With PBEsol, we obtain for a (101)-oriented surface of bismuth oxyselenide (Bi₂O₂Se) (I4/mmm) (3.7 Å film) an ionization potential of 5.14 eV. In experiments on Bi2O2Se (I4/mmm), the ionisation energy is 5.1 eV (n-type, valence band level). Calculations on Al₂B₃As₅(112̄0) surface (R3m) (7.2 Å film) with PBE+D3(BJ) yield an ionization potential of 4.96 eV. With PBEsol, we obtain for TiRuNiGa (P4mm) (remark: doubtful) a ⟨v_F⟩ of 3.592 10⁵ m/s. With PET-OMAD-S+D3(BJ) (machine-learned potential), we obtain for Cu₂ZnSnSeS₃ (P1) a mixing energy relative to Cu₂ZnSnS₄ and Cu₂ZnSnSe₄ in the I4̄ structure of 1.859 meV atom⁻¹. With r2SCAN, we obtain for B1 hafnium nitride(001) surface (11.3 Å film) (remark: doubtful: it includes the strain energy of another functional's geometry) a surface energy per unit area of 1.67 J m-2. Calculations on CoNiSi₂As₂(112̄0) surface (R3m) (6.1 Å film) with PET-OMat-S (machine-learned potential) yield a surface energy per unit area of 0.78 J m-2. Calculations on a neutral Si-on-Be antisite (site 2 of 2) in Be₂GeSiAs₄ (I4̄) (40-atom cell, from the pure elements) with SCAN (remark: doubtful: it includes the strain energy of another functional's geometry) yield an energy of formation of 2.75 eV. Calculations on CdZnAs₂S₆ (C2) with PBE+D3(BJ) yield a formation enthalpy of -0.31 eV per atom. With PBEsol, we obtain for In₂GaP₂As(010) surface (Imm2) (18.4 Å film) a conduction band minimum below the vacuum level of 4.19 eV. With r2SCAN+D3(BJ)-ATM, we obtain for Ga₂AlAs₃(100) surface (Imm2) (8.0 Å film) a surface energy per unit area of 0.87 J m-2. Calculations on YSc₅N₆(100) surface (C2/m) (4.9 Å film) with PBE yield an average nearest-neighbour interatomic distance of 2.079 Å, a film thickness measured between the outermost atomic centers of 3.237 Å and a minimum atomic pair distance r_min of 2.007 Å. With PBE, we obtain for Ga-site Pb (site 1 of 2) in ordered In₀.₂₅Ga₀.₇₅N (Amm2) (under -0.5% of biaxial strain in the (010) plane ({110} on the underlying cubic axes), 8.33% Pb) a theoretical widest band gap in the vicinity of the Fermi level of 0.361 eV and a theoretical gap between the highest occupied and lowest unoccupied levels of 0.000 eV. In experiments on In0.25Ga0.75N (alloy, P63mc), the band gap is 2.55 eV (film, 105 nm, 295 K, optical transmission). With r2SCAN, we obtain for Se-site Br in hafnium diselenide (HfSe₂) (P3̄m1) (under -0.75% of biaxial strain in the (0001) plane, 25% Br) a theoretical gap between the highest occupied and lowest unoccupied levels of 0.000 eV. With r2SCAN, we obtain for Sn-site Mg in NaCl-type tin antimonide (1 in 16) a near-Fermi-level density of states (DOS, window half-width ≈ 0.4 eV) of 0.443 states/eV per atom. Calculations on HfZrTi₂Ge₄Si₄ (C2) with PET-OMAD-S (machine-learned potential) yield a bulk modulus B_0 of 123 GPa. Calculations on ZnCdTi₂O₆ (R3) with PBE yield an average electron effective mass of 2.46 m_e. Calculations on Ti₃AlCrN₅ (Cm) with PBEsol yield a magnetic moment of 0.08 μB per atom. Calculations on AuInTe₂(112̄0) surface (R3m) (4.5 Å film) with PBEsol yield an ionization potential of 5.33 eV. With PBE+D3(BJ), we obtain for a neutral S-on-Se antisite in Zn2SSe (R3m) (28-atom cell, from the pure elements) (remark: doubtful: it includes the strain energy of another functional's geometry) an energy of formation of -0.62 eV. With r2SCAN+rVV10, we obtain for a neutral H interstitial in FeI2 (P-3m1) (24-atom cell, I-rich) (remark: doubtful: it includes the strain energy of another functional's geometry) an energy of formation of 0.77 eV. Calculations on w-boron nitride(101̄0) surface (P6₃mc) (11.0 Å film) with MS2 yield an ionization potential of 6.55 eV. Calculations on a sheet of TaSTe (R3m) (4 layers) with LDA yield a theoretical band-gap energy of 0.00 eV. With PBE, we obtain for rocksalt niobium carbide(001) surface (11.1 Å film) a work function of 3.67 eV. Measurements on NbC (Fm-3m) find a work function of 4.02 eV (298 K). With PBE+D3, we obtain for beta-silicon nitride(0001) surface (4.4 Å film) a theoretical band-gap energy of 1.26 eV. When bulk Si3N4 (amorphous) is measured, the band gap is 5.0 eV (298 K).